DFT results

Compound  Space group  Case  experiment  Theory  Result
HfCa16Ge15N32  No. 82  -  -  r²SCANh  atomic volume 13.3 Å3/atom
chalcopyrite BeSiAs2  -  -  -  RPA on RPBE's orbitals, for r²SCAN's lowest face  γ_RPA 1.18 J m⁻²
14H-SiC  -  -  SiC (8-layer polytype, P63mc): band gap = 2.8 eV (optical)  DFT-HSE06  calculated bandgap 2.69 eV
Rb2Zn3SiAs4  C222  -  -  r²SCAN+rVV10  B0 36 GPa
beta-GaInO3  -  -  -  DFT-r2SCAN  crystallographic density Dx 6.26 g/cm^3; signed distance to the hull of all other phases (positive above) -1 meV per atom; E_coh 4.72 eV per atom
ZrZn  Pm-3m  elements: metals  -  DFT (LDA)  ΔE for the lowest-energy site swap of two unlike atoms 1.89 eV
1T-ZrS2  -  -  -  optB86b-vdW  magnetic moment 0.00 μ_B/atom
IrAgS2  No. 11  (1 0 0) facet  -  DFT-r2SCAN  surface energy σ 0.72 J m⁻²